DFT results

compound, space group, case, theory, remark, result, observed
rhombohedral Sc5Ga2N7, No. 166, -, DFT (PBE), -, lattice parameter a 3.166 Å; lattice constant c 53.35 Å; density 4.973 g/cm³; average nearest-neighbour interatomic distance 2.217 Å; minimum first-shell distance around N 2.185 Å; d_max from N to its first coordination shell 2.251 Å, -
hcp Rh, P63/mmc, -, DFT (PBEsol), -, density 12.62 g/cm³; average nearest-neighbour interatomic distance 2.663 Å; lattice parameter a 2.688 Å; lattice constant c 4.329 Å; average distance from the Rh site to its 12 nearest neighbors 2.676 Å, Rh (Fm-3m): density = 12.41 g/cm³ (wrought metal)
orthorhombic FeGeSi, No. 69, -, DFT-LDA, -, magnetic moment 0.0 μB per atom, -
cubic perovskite CaTiO3, -, -, rigid-ion Morse (force field), -, bulk modulus B_0 178 GPa, "CaTiO3 (orthorhombic perovskite, Pnma): bulk modulus = 181 GPa (300 K, high-pressure XRD equation of state)"
orthorhombic NbSn2, No. 70, uniaxial strain ∥ [010]: +1%, DFT-LDA, -, d_max from Nb to its first coordination shell 2.928 Å; ⟨ε_⊥⟩ -0.313 %, -
orthorhombic Ga5P2As3, No. 44, -, DFT (PBEsol), -, effective mass of electrons 0.06 m_e, -
Mg2Pb, Fm-3m, +0.75% biaxial strain in the (001) plane, DFT (PBEsol), without LO-TO splitting, maximum zone-center phonon frequency (no LO-TO splitting) 222 cm⁻¹, -
rhombohedral Hf5CAs4, No. 166, -, MACE-MPA-0 (machine-learned potential), -, softest optical mode frequency at q = 0 (negative if unstable) 49.87 cm⁻¹, -
orthorhombic CdVO3, No. 65, -, DFT (PBEsol), -, volume per atom 16 Å3/atom, CdVO3 (Pnma): volume = 13.39 Å³/atom (diffraction)
orthorhombic SnGeO4, No. 31, -, DFT (PBE), -, lattice parameter a 3.093 Å; unit-cell edge length b 9.341 Å; lattice constant c 4.633 Å; density 6.335 g/cm³; average nearest-neighbour interatomic distance 1.963 Å; minimum first-shell distance around Ge 1.911 Å, -
tetragonal Cs6O2BrI, No. 123, -, r2SCAN meta-GGA, -, hole effective mass (harmonic mean over directions) 1.028 m_e, -
α-BeCl2, Ibam, -1% biaxial strain in the (100) plane, GLLB-SC, -, hole effective mass (harmonic mean over directions) 3.147 m_e, -
hexagonal BaSnS3, No. 194, -, PET-OMAD-S (machine-learned potential), without LO-TO splitting, maximum zone-center phonon frequency (no LO-TO splitting) 338 cm⁻¹, -
La2ScInO6, P21/c, +2.4% biaxial strain in the (001) plane, DFT (PBEsol), -, hole effective mass (harmonic mean over directions) 1.258 m_e; strain energy per atom 12.69 meV per atom; mean biaxial stress (tension positive) 6.122 GPa, -
orthorhombic TaNbSe5, No. 31, -, PBE0@PBE, -, calculated lowest direct band-gap energy E_dir 2.219 eV, -
Zr3NiSi4, Pm, -, PET-OMat-S (machine-learned potential), -, bulk modulus B_0 115 GPa, -
BiSbTe3, -, sheet, HSE06@PBE, -, calculated lowest direct band-gap energy E_dir 1.391 eV, -
NiAs-type AlAs, -, -, DFT (PBEsol), -, volume per atom 18 Å3/atom, AlAs (F-43m): volume = 22.67 Å³/atom (diffraction)
rhombohedral AgNbS3, No. 161, uniaxial strain ∥ [1-100]: +1.2%, HSE06@PBE, -, calculated band gap E_g 0.9 eV, -
MoReS4, -, atomically thin sheet, r2SCAN meta-GGA, -, calculated band gap E_g 0.0 eV, -
tetragonal MnFe2Ga, No. 139, -, DFT (PBEsol), -, volume per atom 11 Å3/atom, -
Nb3WSi8, Immm, -, DFT (PBE), -, density 6.553 g/cm³; average nearest-neighbour interatomic distance 2.667 Å; lattice parameter a 4.623 Å; unit-cell edge length b 8.145 Å; lattice constant c 9.250 Å; average distance from the Nb site to its 10 nearest neighbors 2.693 Å, -
Nb, -, -, GFN1-xTB (tight binding), -, arithmetic mean of the Voigt and Reuss shear moduli 35.59 GPa; isotropic Young's modulus in the Voigt–Reuss–Hill (VRH) scheme 95.47 GPa; elastic tensor component C11 141.5 GPa; elastic tensor component C12 79.49 GPa; elastic tensor component C44 39.03 GPa, "shear modulus = 38 GPa (annealed), Young's modulus = 104 GPa (298 K, dynamic impact), C11 = 240.2 GPa (single crystal), C12 = 134.5 GPa (bcc, single crystal, 300 K), C44 = 29 GPa (bcc)"
fluorite ZrO2, -, -, SevenNet-0 (machine-learned potential), -, relative energy vs. the P21/c polymorph 66.21 meV per atom, -
monoclinic Ta2NbPO10, No. 6, keeping the Ta2NbVO10 lattice, DFT (PBE), -, average nearest-neighbour interatomic distance 1.801 Å; average distance from the P site to its 5 nearest neighbors 1.768 Å, -
tetragonal Th2Cu, No. 140, -, r2SCAN meta-GGA, -, electronic density of states near the Fermi level (within about 0.2 eV) 1.059 states/eV per atom, -
bcc Cs, -, uniaxial strain ∥ [001]: -2.4%, PET-OMAD-S (machine-learned potential), -, strain energy per atom -0.626 meV per atom; uniaxial tensile stress (negative in compression) 0.066 GPa, -
monoclinic YScAl2N4, No. 8, -, DFT-LDA, -, effective mass of electrons 0.33 m_e, -
tetragonal Ti2Fe4SnC, No. 123, pressure: 10 GPa, DFT-LDA, without LO-TO splitting, maximum zone-center phonon frequency (no LO-TO splitting) 390 cm⁻¹, -
Cd2ZnS2Se, Imm2, -, DFT (PBEsol), -, calculated lowest direct band-gap energy E_dir 1.029 eV, -
chalcopyrite ZnGeAs2, No. 122, -, rSCAN, -, calculated lowest direct band-gap energy E_dir 0.600 eV, "band gap = 1.15 eV (chalcopyrite, at Γ)"
orthorhombic Ti2GaAl, No. 47, (001) in-plane biaxial strain of +2%, PET-OMAD-S (machine-learned potential), -, volume per atom 16 Å3/atom, -